Simulation summary

Sb<sub>2</sub>S<sub>3</sub> (space group R-3c), at 1.5 GPa by DFT (r2SCAN) → average volume per atom 25.9 Å3/atom; vs expt.: Sb2S3 (Pnma) at ambient pressure: volume 24.25 Å³/atom (173 K, diffraction)
Zr2MoGe2 (space group P4/mbm), +1% biaxial strain in the (100) plane by PBEsol+DMFT → largest long-lived d-shell local moment in the paramagnetic state 0.087 μB, largest instantaneous d-shell moment m<sub>inst</sub> 1.746 μB, quasiparticle mass renormalization 1.066
W<sub>2</sub>TiHfSi<sub>4</sub> (space group Pmmm) by DFT (r2SCAN) → electronic DOS in a window of about ±0.2 eV centered on the Fermi energy 0.496 states/eV per atom
PdTa<sub>2</sub>Sb<sub>3</sub> (space group P-4m2), on the lattice of Hf2PdSb3 by PET-OMat-S (machine-learned potential) → Hill-averaged shear modulus G<sub>H</sub> 43.31 GPa, Hill-averaged Young's modulus 111.0 GPa, elastic constant C<sub>11</sub> 116.4 GPa, elastic constant C<sub>12</sub> 67.65 GPa, elastic constant C<sub>13</sub> 60.79 GPa, elastic constant C<sub>33</sub> 152.3 GPa
Ni<sub>4</sub>Sc<sub>2</sub>SiGeC<sub>2</sub> (space group Amm2) by DFT (r2SCAN) → crystallographic density D<sub>x</sub> 5.994 g/cm3, mean nearest-neighbor separation 2.020 Å, a 6.574 Å, lattice constant b 3.425 Å, lattice constant c 11.06 Å, average Ni-site bond length (first coordination sphere) 1.810 Å
Ga<sub>8</sub>AuAg (space group C222) by MACE-MPA-0 (machine-learned potential) (remark: doubtful: it relaxed to a cell whose proportions differ from the given one's by over 8%) → frequency of the lowest Γ-point optical mode (negative values denote imaginary frequencies) 20.47 cm^-1
ordered InP<sub>0.4</sub>As<sub>0.6</sub> (space group I-4m2) by PET-OMat-S (machine-learned potential) → formation enthalpy -0.23 eV atom⁻¹
KLa2NbO6 (space group C2/m) by HSE06+BSE (remark: doubtful) → ground-state direct-exciton binding energy 0.878 eV, photon energy of the first optically allowed exciton resonance 4.410 eV, refractive index at 589 nm including excitonic effects 2.081
Sr<sub>4</sub>Te<sub>3</sub> (space group R-3m), -2.4% uniaxial strain along [1-100], other dimensions held by HSE12 → calculated energy gap 0.00 eV
ZnFeMnMo (space group F-43m) by TM → total magnetic moment per atom 0.23 μ_B/atom
Cr<sub>7</sub>Si (space group Pm-3) by DFT (LDA) → isotropic Poisson ratio (VRH) 0.307, v<sub>L</sub> (polycrystal) 7.816 km/s, transverse wave speed c<sub>T</sub> in a polycrystalline solid 4.127 km/s, Debye temperature derived from elastic moduli 618.5 K
ZnAg<sub>4</sub>Sr (space group P-6m2), +3% biaxial strain in the (0001) plane by SevenNet-0 (machine-learned potential) → average volume per atom 22.7 Å3/atom